DFT results

TaV₂MoO₆ (R3) (at 5 GPa) was studied in GGA-PBEsol (remark: doubtful: it relaxed to a cell whose proportions differ from the given one's by over 8%), where its magnetic moment equals 0.30 μB/atom.
Within WC, V₃CrRu₄ (Im-3m) is found to have a magnetic moment of 0.43 μB/atom.
AuCrS₂ (R-3m) (+1% biaxial strain in the (10-10) plane) was studied in mBEEF, where its magnetic moment equals 0.00 μB/atom.
BaSrFe₂O₆ (Fm-3m) was studied in HSE12s, where its magnetic moment equals 0.80 μB/atom.
In experiments on NiTiO3 (R-3), the saturation moment per atom is 0.446 μB (in a saturating field, 1.5 K, pulsed-field magnetisation). ilmenite NiTiO₃ was studied in SCAN+rVV10 (remark: not the ground state), where its magnetic moment equals 0.40 μB/atom.
In experiments on FePt (P4/mmm), the net moment is 1.7 μB/atom. Within AM05, L10 FePt is found to have a magnetic moment of 1.60 μB/atom.
VFe₃ (Pm-3m) (+1% uniaxial strain along [111], other dimensions held) was studied in r2SCAN-L (remark: doubtful), where its magnetic moment equals 1.19 μB/atom.
Within GGA-PBEsol, FeAl (Imma) (+3% biaxial strain in the (001) plane) is found to have a magnetic moment of 0.92 μB/atom.